Calculated properties

* Pb3CdSTe3 (#160): PET-OMAD-S (machine-learned potential) (remark: without LO-TO splitting) maximum zone-center phonon frequency (no LO-TO splitting) 179 1/cm
* LiAg3 (Pm-3m), on the lattice of PtAg3: rev-vdW-DF2 softest optical mode frequency at q = 0 (negative if unstable) 101.0 1/cm
* AgGaSe2 (silver gallium diselenide) (#115): DFT (r2SCAN) (remark: without LO-TO splitting) maximum zone-center phonon frequency (no LO-TO splitting) 266 1/cm; vs experimental value: AgGaSe2 (I-42d): highest zone-centre phonon 254.8 cm⁻¹ (Raman scattering)
* CrAs2 (chromium diarsenide) (#58): DFT-LDA (remark: not the ground state) enthalpy of formation -0.1 eV per atom
* HfGe3O8 (#10): DD-PBE0 theoretical minimum direct band gap 4.037 eV
* GaScAl2N4 (#8): PET-OMAD-S (machine-learned potential) V/N 9 Å³ per atom
* Zn2STe (#115), uniaxial [001] strain of +1.6%, laterally clamped: DFT (r2SCAN) average nearest-neighbor distance 2.459 Å, shortest S nearest-neighbour distance 2.408 Å, largest S–ligand distance in the first coordination shell 2.408 Å
* WTa (Fd-3m): DFT (PBEsol) (remark: doubtful) ⟨v_F⟩ 6.862 10⁵ m/s
* CdO (cadmium(II) oxide) (#186): N12-SX theoretical band gap 1.1 eV; vs experimental value: CdO (Fm-3m): optical gap 2.5 eV (direct)
* LiAgAl2S4 (#82): hybrid DFT (HSE06) theoretical minimum direct band gap 4.152 eV
* Pd4Al7In (P-43m): TM V/N 18 Å³ per atom
* tetradymite (Bi2Te2S), uniaxially strained by -3% along [11-20]: rVV10 strain energy 5.286 meV/atom, σ (uniaxial, tension positive) -1.737 GPa
* Nb2Si (#140), in the Zr2Si lattice: MS0 theoretical band gap 0.0 eV
* Ba5TeSe4 (#71): rev-vdW-DF2 (remark: doubtful: it includes the strain energy of another functional's geometry) enthalpy of formation -2.0 eV per atom
* Ca2AuCu (#123): rev-vdW-DF2 V/N 23 Å³ per atom
* TaIr2Cu (#123): DFT (r2SCAN) phonon-limited in-plane resistivity ρ_ab at 300 K 10.33 μΩ·cm, ρ_ph(300 K) along c 12.85 μΩ·cm, λ_ep 0.141, 300 K electron mean free path 27.53 nm